First-principles data

PBE gives RbRu2Ge2 in Fddd (+2% biaxial strain in the (100) plane) a strain energy E_s of 6.075 meV per atom and an average in-plane stress (tensile positive) of 2.247 GPa.
r²SCAN+rVV10 gives a freestanding sheet of GeSb2SeTe3 (uniaxial Δa/a_0 = +2%, with a the shortest lattice vector) a calculated minimum direct band gap of 0.814 eV.
SCAN gives In3GaN4 in No. 186 (remark: doubtful: it includes the strain energy of another functional's geometry) a total energy with respect to the Pm structure of -18.53 meV per atom.
HSE06@PBE predicts that CaMg2Sb2 in No. 164 (lattice fixed to that of CaMg2Bi2) has a calculated E_gap of 1.35 eV.
PBE gives HfZrGeSiO8 in I-4 a lattice parameter a of 4.832 angstrom, a c-axis length of 10.61 angstrom, a calculated density of 6.682 g/cm^3 and an average nearest-neighbor distance of 1.799 angstrom.
PBE gives AgPt2YO4 in No. 139 a mean density of states in a window of roughly ±0.2 eV centred on E_F of 0.796 states/eV per atom.
Experimentally, BaTiO3 (tetragonal, P4mm) has a smallest direct gap of 3.13 eV (single crystal, 298 K, from k^2 extrapolation, optical absorption edge). HSE06 predicts that rhombohedral barium titanate in No. 160 has a calculated minimum direct band gap of 4.150 eV.
PET-OMAD-S (machine-learned potential) predicts that Pt4Zn3Ga3 in No. 10 ((001)-plane biaxial strain: +1.6%) has a strain energy E_s of 4.988 meV per atom and an average in-plane stress (tensile positive) of 3.008 GPa.
When unstrained Ge2Sb2Te5 (hexagonal, P-3m1) is measured, a = 4.216, c = 17.174 Å. When unstrained Ge2Sb2Te5 (trigonal, P-3m1) is measured, the density is 6.35 g/cm³ (single crystal, X-ray density). rev-vdW-DF2 predicts that hexagonal GST (-1% axial strain in the [11-20] direction) has a lattice parameter a of 4.271 angstrom, a c-axis length of 17.20 angstrom, a calculated density of 6.312 g/cm^3, an average nearest-neighbor distance of 2.994 angstrom, a shortest Te–neighbor distance in the first coordination shell of 2.978 angstrom and a maximum distance from Te to its first-shell neighbors of 3.191 angstrom.
PBEsol predicts that YScIn2N4 in No. 166 (-4.5% axial strain along [11-20] at fixed cross-section) (remark: without LO-TO splitting) has an ω_max(Γ) of 618 1/cm.
MACE-MPA-0 (machine-learned potential) gives Ta4NbV3C4 in No. 6 a bulk modulus B of 242 GPa.
PBE gives InAlAsSb in No. 25 a bulk modulus B of 49 GPa.
r2SCAN predicts that HfZrTi2S8 in No. 89 has a calculated minimum direct band gap of 0.388 eV.
PBE gives Na2TiWO6 in No. 146 (-1.5% axial strain in the [11-20] direction) an atomic volume of 11.6 Å³ per atom.
PBE predicts that indium manganite in No. 160 (remark: not the ground state) has an atomic volume of 12.2 Å³ per atom.
PBE predicts that a freestanding sheet of zinc aluminum selenide has a lowest optical-branch frequency at the BZ center (negative for an imaginary mode) of 29.92 1/cm.
PBE+D3(BJ) gives HfSSe in No. 10 an atomic volume of 22.9 Å³ per atom.
In experiments on LaPt3 (Pm-3m), a = 4.074 Å (diffraction). PBEsol gives LaPt3 in No. 221 a calculated density of 16.63 g/cm^3, an average nearest-neighbor distance of 2.946 angstrom, a lattice parameter a of 4.166 angstrom and an average La-site bond length (12 nearest neighbors) of 2.946 angstrom.
r2SCAN predicts that HfTiGe2Si2 in C2 (-1.6% uniaxial strain along [001]) has a maximum distance from Ti to its first-shell neighbors of 3.357 angstrom and an average transverse strain of 0.335 %.
PBE predicts that CoCu in No. 12 has a shortest Cu–neighbor distance in the first coordination shell of 2.458 angstrom and a maximum distance from Cu to its first-shell neighbors of 2.642 angstrom.
rev-vdW-DF2 predicts that FeBN2 in No. 164 (at 4 GPa) has a lattice parameter a of 2.594 angstrom, a c-axis length of 12.41 angstrom, a calculated density of 4.348 g/cm^3, an average nearest-neighbor distance of 1.616 angstrom, a shortest Fe–neighbor distance in the first coordination shell of 1.735 angstrom and a maximum distance from Fe to its first-shell neighbors of 1.735 angstrom.
PBEsol predicts that Sc2InGaO6 in No. 146 ((0001)-plane biaxial strain: -1.2%) has an out-of-plane strain normal to (0001) of 1.191 %.
Experiment gives CdS (F-43m) a highest zone-centre phonon of 246 cm⁻¹ (film, 4.1 nm, 100 K, in situ resonant Raman). rev-vdW-DF2 gives CdS in P63/mmc (remark: without LO-TO splitting) an ω_max(Γ) of 258 1/cm.
PBE+D3 predicts that CuAu-ordered Ga2PAs in No. 115 ((001)-plane biaxial strain: +1.6%) has an electron band mass of 0.05 m_e.
PBE+D3(BJ) predicts that CuGaBr4 in No. 10 (lattice fixed to that of CuGaCl4) has an average nearest-neighbor distance of 2.522 angstrom and an average Br-site bond length (3 nearest neighbors) of 2.543 angstrom.
When unstrained V2O5 (Pmmn) is measured, the volume is 12.80 Å³/atom (292 K, diffraction). MACE-MPA-0+D3(BJ) (machine-learned potential) predicts that shcherbinaite (vanadium pentoxide) ((001)-plane biaxial strain: -2.4%) has an atomic volume of 13.0 Å³ per atom.
LDA (VWN) gives Zn2SSe in No. 115 (biaxially strained by +3% in the (001) plane, cell otherwise fixed) a calculated minimum direct band gap of 0.997 eV.
WC predicts that PbCd2SSe2 in P-3m1 (+1.2% biaxial strain in the (0001) plane) (remark: without LO-TO splitting) has an ω_max(Γ) of 213 1/cm.
GFN1-xTB (tight binding) predicts that WZ gallium arsenide ((0001)-plane biaxial strain: +1.2%) has a lowest optical-branch frequency at the BZ center (negative for an imaginary mode) of 47.83 1/cm.
PBEsol predicts that BaMnWSnO6 in F-43m has a formation energy per atom of -2.04 eV per atom.
PBE predicts that WMoO6 in No. 25 ((010)-plane biaxial strain: +0.5%) (remark: doubtful: the gap is so narrow that the bands may be inverted) has an electron band mass of 0.23 m_e.
r2SCAN predicts that Al3As2Sb in No. 156 (remark: doubtful: it includes the strain energy of another functional's geometry) has a formation energy per atom of -0.46 eV per atom.